First-principles data

r²SCAN run on monoclinic AlB5P5As (#6), [010] axis strained uniaxially by +2% finished: volume = 13.6 Å³/atom
HSE12+SOC run on tetragonal HfZrCu (#123) finished: volume = 19.3 Å³/atom
HSE06 run on hexagonal LiSrP (#187), -1.2% (11-20) biaxial strain finished: volume = 21.9 Å³/atom
r²SCAN run on Ni5Pd (R32) finished: volume = 11.4 Å³/atom
TM run on orthorhombic Sc3GeSe2 (#71), [100] axis strained uniaxially by +1.5% finished: volume = 20.4 Å³/atom
r2SCAN+D3(BJ) run on hexagonal CuIn (#194), [1-100] axis strained uniaxially by +3% finished: volume = 18.3 Å³/atom
SG4 run on Y2InN (R-3m) finished: volume = 20.5 Å³/atom
LDA run on tetragonal AgCd2AlO4 (#121) finished: volume = 13.8 Å³/atom
WC run on tetragonal CsC2 (#139) finished: volume = 27.6 Å³/atom
r2SCAN+rVV10 run on hexagonal Ti3Co2Cu3 (#189) finished: volume = 13.1 Å³/atom
GGA-PBEsol run on monoclinic Ba2Ca2Zn2Bi3As (#8) finished: volume = 30.6 Å³/atom
HSE06 run on monoclinic La3Te2O (#12) finished: volume = 27.2 Å³/atom
Stillinger-Weber (force field) run on hexagonal CdSe (#180) finished: volume = 26.7 Å³/atom; vs observed: CdSe (P63mc): volume = 28.05 Å³/atom (diffraction)
r²SCAN run on rhombohedral NaLi2P (#160) finished: volume = 19.2 Å³/atom
GGA-PBEsol run on orthorhombic Ti3GeO8 (#47) finished: volume = 10.1 Å³/atom
r²SCAN run on CsRb2SbF6 (R3) finished: volume = 21.6 Å³/atom
GGA-PBEsol run on hexagonal Ti3Mo3Ge2Si (#189) finished: volume = 15.1 Å³/atom
PET-OMat-S (machine-learned potential) run on hexagonal Ga2S3 (P61), +1% biaxial strain in the (11-20) plane finished: volume = 23.2 Å³/atom; vs observed: unstrained Ga2S3 (Cc): volume = 21.34 Å³/atom (294 K, diffraction)
LDA run on cubic antiperovskite Sr3SnO finished: volume = 25.6 Å³/atom
rev-vdW-DF2 run on trigonal WSSe (#164), -0.8% (0001) biaxial strain finished: volume = 19.0 Å³/atom
PET-OMAD-S (machine-learned potential) run on A15 Nb3Si (#223) finished: volume = 16.2 Å³/atom; vs observed: Nb3Si (Pm-3m): volume = 18.79 Å³/atom (diffraction)
HSE06 run on HfZr2O (Cmmm) finished: volume = 17.5 Å³/atom
HSE12s run on orthorhombic HfZrCo2Zn (#44) finished: volume = 15.3 Å³/atom
LAK run on cubic MgCdAg2 (#225) finished: volume = 20.0 Å³/atom; vs observed: volume = 18.29 Å³/atom (diffraction)
rVV10 run on Ti2MoTe6 (C2/m) finished: volume = 27.7 Å³/atom
GGA-PBEsol run on trigonal AuCuCoSn (#156), pressurized to 10 GPa finished: volume = 15.5 Å³/atom
PET-OMAD-S (machine-learned potential) run on monoclinic NaCl2 (#12) finished: volume = 24.7 Å³/atom
optB86b-vdW run on tetragonal RuPt2CuAl2 (#115) finished: volume = 16.7 Å³/atom
GGA-PBEsol run on ZnSn (P-6m2) finished: volume = 21.5 Å³/atom
r2SCAN+D3(BJ) run on tetragonal LiGaO2 (#122) finished: volume = 10.6 Å³/atom; vs observed: LiGaO2 (Pna21): volume = 10.75 Å³/atom (diffraction)
r²SCAN run on tetragonal Ca2SeH2 (#139) finished: volume = 16.9 Å³/atom
vdW-DF3-opt1 run on orthorhombic N (#71) finished: volume = 19.7 Å³/atom